DFT results

compound  symmetry  case  lab value  functional  remark  highest optical phonon frequency at Γ [cm^-1]
Sb2GaP2As  Cm  -  -  PET-OMat-S (machine-learned potential)  without LO-TO splitting  351
TiTaAl6  Cmmm  -  -  EAM (force field)  without LO-TO splitting  303
magnesium monoxide (MgO)  Fm-3m  under biaxial strain of +1.6% in the (111) plane  unstrained MgO (rocksalt, Fm-3m): highest zone-centre phonon 401 cm⁻¹ (powder, IR absorption)  GGA-PBE  without LO-TO splitting  348
Sc2Ru3Pd3C2  P-4m2  -  -  GGA-PBE  without LO-TO splitting  604
Pb3Sn2ZnS6  P4mm  -  -  PET-MAD-S 1.6 (machine-learned potential)  without LO-TO splitting  338
niobium(IV) sulfide (NbS2)  -  2D sheet, isotropic in-plane strain of +2%  -  GFN1-xTB (tight binding)  without LO-TO splitting  322
Au4NBr  P-43m  -  -  PET-OMat-S (machine-learned potential)  without LO-TO splitting  603
Zn2STe  R3m  -  -  MACE-MPA-0 (machine-learned potential)  without LO-TO splitting  260
VGeSi  F222  -  -  PET-OMat-S (machine-learned potential)  without LO-TO splitting  396
ScTiH4  R-3m  -  -  PET-MAD-S 1.6 (machine-learned potential)  without LO-TO splitting  1367
InGaNAs  R3m  -  -  MACE-MPA-0 (machine-learned potential)  without LO-TO splitting  448
MgZnO2  P3m1  -  -  GGA-PBE  without LO-TO splitting  516
Os4CdB4Pb  Cmmm  -  -  PET-OMat-S (machine-learned potential)  without LO-TO splitting  720
NiAl  R-3m  -  -  PET-OMat-S (machine-learned potential)  without LO-TO splitting  338
Al4SbP3  P-43m  +2% uniaxial strain along [001]  -  r2SCAN meta-GGA  without LO-TO splitting  412
Ni2Cu3Al3  C2/m  -  -  EAM (force field)  doubtful: it relaxed to a cell whose proportions differ from the given one's by over 8%; without LO-TO splitting  308